Cs$_2$SiS$_3$ [C2/m], under uniaxial strain of -1.5% in the [010] direction; HSE; theoretical band gap: 4.0 eV
monoclinic barium carbonate; LAK; theoretical band gap: 4.9 eV
AgInSn intermetallic [Ima2]; PET-OMat-S (machine-learned potential); ΔH$_f$: 0.0 eV atom⁻¹
ZrV$_3$B$_4$ (zirconium vanadium boride) [Pmm2]; r²SCAN; DOS within ~0.2 eV of E$_F$: 0.308 states/eV per atom
Cu$_3$AsS$_4$ [P$\bar{4}$3m], ε$_{biax}$ = +0.8% in the (001) plane; r²SCAN; lowest ω$_{opt}$(Γ) (< 0 if imaginary): 79.02 cm^-1
LaRu$_2$GeP [I4mm]; LDA; ΔH$_f$: -0.9 eV atom⁻¹
ZnPd$_2$Cu intermetallic [Fm$\bar{3}$m]; HSE; volume per atom: 14 Å³/atom
LaCO3F [P-62m], +2.4% shear strain between [0001] and [11-20]; GGA-PBEsol; theoretical band gap: 4.3 eV
Al3P2As [P3m1], -0.75% uniaxial strain along [1-100]; PET-OMAD-S (machine-learned potential); lattice thermal conductivity (κ$_{xx}$ + κ$_{yy}$ + κ$_{zz}$)/3 at room temperature: 42.84 W/mK; phonon thermal conductivity κ$_{ph}$ in the plane normal to c at room temperature: 49.07 W/mK; lattice contribution to the c-axis thermal conductivity at room temperature: 30.38 W/mK; average lattice thermal conductivity of the isotopically pure crystal at room temperature: 42.84 W/mK
ScY$_3$Ag$_2$ intermetallic [P4/mmm]; rev-vdW-DF2; DOS within ~0.2 eV of E$_F$: 1.044 states/eV per atom
SrCaRh3Mg [R3m]; HSE; theoretical band gap: 0.0 eV
Rh$_2$CuAl intermetallic [P4/mmm]; GGA-PBEsol; volume per atom: 13 Å³/atom
hexagonal moly disilicide, ε$_{biax}$ = -1.2% in the (10$\bar{1}$0) plane; BEEF-vdW (remark: doubtful: the gap is so narrow that the bands may be crossed or inverted); theoretical direct band gap: 0.469 eV
zincblende zinc telluride; r²SCAN; cell parameter a: 6.112 Å; mass per unit volume: 5.613 g/cm³; average nearest-neighbor distance ⟨d$_{NN}$⟩: 2.647 Å; mean Zn–neighbor distance (4 nearest neighbors): 2.647 Å; vs observed: a = 6.09 Å (zincblende, 300 K), density = 5.64 g/cm³ (zincblende)
Sc$_3$AlN (scandium aluminum nitride) [Cmmm]; r²SCAN; room-temperature resistivity: 60 micro-ohm cm; vs observed: Sc3AlN (Pm-3m): resistivity = 41.2 μΩ cm (single crystal, film, 295 K)
rocksalt strontium monoselenide [Fm$\bar{3}$m]; PET-OMat-S (machine-learned potential); volume per atom: 31 Å³/atom; vs observed: volume = 30.23 Å³/atom (diffraction)
NiRu$_3$Cu$_8$ intermetallic [P$\bar{3}$m1], at the lattice parameters of Co$_3$NiCu$_8$; HSEsol; theoretical band gap: 0.0 eV
CsCo$_2$P$_2$ (cesium cobalt phosphide) [I4/mmm]; GGA-PBEsol (remark: without LO-TO splitting); highest optical phonon frequency at Γ: 400 cm^-1
TiIrCo$_2$ intermetallic [P4/mmm]; HSE; theoretical band gap: 0.0 eV
WSTe [Cm]; rVV10; theoretical band gap: 0.3 eV
Nb2V3Fe [R-3m], +1.5% biaxial strain in the (0001) plane; r²SCAN; strain along the (0001) plane normal: -1.619 %
Hf2Ni2Sn [Cmmm]; HSE; ΔH$_f$: -0.5 eV atom⁻¹
Zn2Ge [Fm-3m]; r²SCAN; lowest ω$_{opt}$(Γ) (< 0 if imaginary): 128.8 cm^-1
tin(IV) oxide [Fddd]; GW (G0W0 from HSE06); theoretical band gap: 4.0 eV; vs observed: SnO2 (P42/mnm): band gap = 3.5 eV (n-type electrode)